Computed values

Formula	Symmetry	Functional	Result	experimental value
tetragonal ZrTiGe	I4/mmm	r2SCAN meta-GGA	unit-cell parameter a 3.812 Å; lattice parameter c 14.94 Å	-
L21 ScCu2Al	-	r2SCAN meta-GGA	unit-cell parameter a 6.165 Å	a = 6.199 Å